DFT results

[r2SCAN+rVV10] Cs2SnI6 in Fm-3m: compression modulus = 14 GPa
[DFT (r2SCAN)] Sr2BeN2 in C2/m: ΔEf = -0.88 eV atom⁻¹
[DFT (r2SCAN)] CuMnZr4 in I422, No. 97: max. atomic moment = 3.23 μ_B, μ0M = 0.00 T, abs((N_↑ − N_↓)/(N_↑ + N_↓)) at EF = 0.00 %, energy of the lowest non-ferromagnetic order relative to the ferromagnetic state = -22 meV per magnetic atom
[DFT (r2SCAN)] LaY2Pt in Pnma, no spin: compression modulus = 50 GPa
[DFT (r2SCAN)] RuNiEr in Imma, No. 74: compression modulus = 160 GPa
[DFT (r2SCAN)] UPaC2 in R-3m, No. 166: magnetic moment = 0.00 Bohr magnetons per atom
[DFT (r2SCAN)] Al4FeMn3 in P4/mmm, No. 123: shear modulus μ = 69 GPa, elastic modulus = 170 GPa
[DFT (r2SCAN)] Na3SbTe3 in P213: mass density = 4.25 g/cc, decomposition energy (negative if stable) = 6 meV/atom, cohesive energy per atom = 2.58 eV atom⁻¹
[DFT (r2SCAN)] CsAsCl4 in Pbcm, No. 57: shear modulus μ = 4 GPa, elastic modulus = 11 GPa
[DFT (r2SCAN)] Ni9Si2Sb in P4/mmm, No. 123: volume per atom = 11.1 A^3/atom
[DFT (r2SCAN)] Mg3K2H8 in C2/m, No. 12: mean reaction energy for full H2 release = 1.10 eV per molecule, theoretical gravimetric H2 release capacity = 5.07 %
[DFT (r2SCAN)] SrZr(PO4)2 in P-1: compression modulus = 71 GPa
[DFT (r2SCAN)] Zn2SiSe4 in I-4: volume per atom = 23.3 A^3/atom
[DFT (r2SCAN)] Ca2SBr2 in P-3m1, No. 164: magnetic moment = 0.00 Bohr magnetons per atom
[UppASD on a fit to orders in HSE06] Ni3O4 in Cmmm: Néel temperature used in the spin-dynamics simulation = 549 K, frequency at the top of the magnon spectrum at 300 K = 21.1 THz, linewidth of the highest spin-wave mode at T = 300 K = 1.7 THz
[DFT (r2SCAN)] AlLaH6 in R-3m, No. 166: mass density = 3.69 g/cc, decomposition energy (negative if stable) = -52 meV/atom, cohesive energy per atom = 3.12 eV atom⁻¹
[hybrid DFT (HSE06)] HgCu2GeSe2S2 in C2, No. 5: calculated direct band gap = 0.76 eV, calculated Eg^SOC = 0.74 eV
[DFT (r2SCAN)] LiCa3OsO6 in R-3c: max. atomic moment = 1.31 μ_B, μ0M = 0.00 T, energy of the lowest non-ferromagnetic order relative to the ferromagnetic state = -50 meV per magnetic atom; vs experiment: ordered moment = 2.2 μB (for Os, neutron powder diffraction)
[DFT (r2SCAN)] Ni2ScSi2 in I4/mmm, No. 139, (112) slab, no spin: work function = 4.61 eV
[DFT (r2SCAN)] Sc5Sb3S in P63/mcm: max. atomic moment = 0.18 μ_B, μ0M = 0.00 T, abs((N_↑ − N_↓)/(N_↑ + N_↓)) at EF = 0.00 %, energy of the lowest non-ferromagnetic order relative to the ferromagnetic state = -4 meV per magnetic atom
[DFT (r2SCAN)] CdLiCl3 in C2/m, No. 12: compression modulus = 23 GPa
[DFT (r2SCAN)] SrAlH5 in Pbcm, (101) surface: surface energy per unit area = 0.37 J m-2
[HSE06+D3] C13H7NF4 in P-1, No. 2: magnetic moment = 0.00 Bohr magnetons per atom
[G₀W₀@r2SCAN] AlSiCN in P3m1, No. 156: calculated difference between the direct and fundamental G0W0 band gaps without excitonic effects = 0.91 eV
[DFT (r2SCAN)] Sc4Pt7Ga6 in Im-3m, (211) surface: work function = 4.00 eV
[DFT (r2SCAN)] KSbTeO6 in P-31c: compression modulus = 58 GPa
[r2SCAN+DMFT at 600 K with U = 7.9 eV and a fixed double counting, paramagnetic] Co3CaSi2 in Imma, No. 74, u: 7.9, double counting: fixed, bands: r2scan, kelvin: 600: DMFT bandgap Eg in the PM phase = 0.0 eV, effective mass enhancement from dynamical mean-field theory = 1.38, Sommerfeld parameter γ per f.u. in dynamical mean-field theory (DMFT) = 10.7 mJ/(mol K²), max. long-lived local moment mz (DMFT, PM phase) = 0.20 μ_B, largest DMFT instantaneous local moment m_inst along the spin quantisation axis = 1.31 μ_B
[DFT (r2SCAN)] Fe2LaH6 in P6/mmm, No. 191, (0001) slab: surface energy per unit area = 1.36 J m-2
[r2SCAN+rVV10] MgCa in Pm-3m, No. 221: volume per atom = 30.9 A^3/atom
[r2SCAN+rVV10] AlN in F-43m, (110) surface: surface energy per unit area = 2.72 J m-2
[PBEsol+DMFT at 600 K with a fixed double counting, paramagnetic] MnLaB in P4/nmm, No. 129, double counting: fixed, bands: pbesol, kelvin: 600: DMFT bandgap Eg in the PM phase = 0.0 eV, effective mass enhancement from dynamical mean-field theory = 2.20, Sommerfeld parameter γ per f.u. in dynamical mean-field theory (DMFT) = 27.2 mJ/(mol K²), max. long-lived local moment mz (DMFT, PM phase) = 1.30 μ_B, largest DMFT instantaneous local moment m_inst along the spin quantisation axis = 2.34 μ_B
[r2SCAN+rVV10] gallium monoarsenide: magnetic moment = 0.00 Bohr magnetons per atom